## iron aluminum fluoride FeAl2F9 (P-3m1, no. 164), tin-on-aluminum substitution, 16.7% Sn substitution
r2SCAN meta-GGA results
total spin moment per cell: 14 μB
largest atomic spin magnetic moment: 4.164 μB

## Ge2 N2 O1(010) surface (Cmc21, no. 36), film 8.7 angstroms in thickness
GLLB-SC results
computed band gap Eg: 3.4 eV

## titanium niobium silicide TiNbSi4 (F222, no. 22)
PW91 results
remark: doubtful: it includes the strain energy of another functional's geometry
ΔEf: -0.5 eV atom⁻¹

## alpha-HgI2 (P42/nmc), sheet, 1 layer
DFT-LDA results
computed band gap Eg: 1.9 eV
measured: bulk HgI2 (P42/nmc): band gap = 2.13 eV

## SnPtS4 (C2/m)
PBE+D3(BJ) results
lattice parameter along the a axis: 12.45 Å
cell parameter along the b axis: 3.616 Å
unit-cell parameter c: 6.258 Å
theoretical density: 6.002 g/cc
average nearest-neighbor distance: 2.429 Å
β (conventional cell): 119.7 °

## delta-AuSn (P63/mmc), Al substituting for Sn, 25% Al
AM05 results
density of electronic states g(E) within roughly 0.4 eV on either side of the Fermi level: 0.319 states/eV per atom

## cesium vanadium bromide CsVBr3 (P63/mmc, no. 194)
SevenNet-l3i5 (machine-learned potential) results
remark: not the ground state
volume per atom: 34 Å3/atom
measured: volume = 31.36 Å³/atom (diffraction)

## ZrPtSi (Pnma)
SevenNet-l3i5 (machine-learned potential) results
volume per atom: 17 Å3/atom
measured: volume = 16.17 Å³/atom (295 K, diffraction)

## As1 Ga5 In1 P2 Sb3 (Cm, no. 8)
DFT-LDA results
remark: doubtful: it includes the strain energy of another functional's geometry
enthalpy of mixing ΔH_mix from the Cm end members InGa5As3Sb3 and InGa5P3Sb3: -0.099 meV atom⁻¹

## magnesium cadmium zinc oxide MgCdZn2O4 (Amm2, no. 38), (010) surface, film 7.9 angstroms in thickness
DFT (PBEsol) results
EA: 5.6 eV

## Ni3S2 (R32), (0001) surface, 9.3 Å film
r2SCAN meta-GGA results
remark: doubtful: it includes the strain energy of another functional's geometry
E_surf: 1.4 J m-2

## YSc4AlIn2N8 (Pm)
DFT (PBEsol) results
theoretical density: 5.698 g/cc
average nearest-neighbor distance: 2.207 Å
lattice parameter along the a axis: 5.561 Å
cell parameter along the b axis: 3.200 Å
unit-cell parameter c: 10.58 Å
β (conventional cell): 99.33 °

## Ge2 Si1 Sn1 (R3m, no. 160), antimony-on-tin substitution, 1/7 substitution
DFT (PBEsol) results
density of electronic states g(E) within roughly 0.4 eV on either side of the Fermi level: 0.158 states/eV per atom

## lautite (CuAsS), (010) surface, film 3.8 angstroms in thickness
DFT (PBE) results
EA: 4.9 eV

## indium gallium arsenide In5GaAs6 (Cm, no. 8), (010) surface, film 6.5 angstroms in thickness
PET-OMat-S+D3(BJ) (machine-learned potential) results
E_surf: 0.7 J m-2

## L10 PtZn(110) surface, film 6.1 angstroms in thickness
DFT (PBE) results
average nearest-neighbor distance: 2.654 Å
film thickness (nucleus to nucleus): 4.284 Å
minimum atomic pair distance r_min: 2.607 Å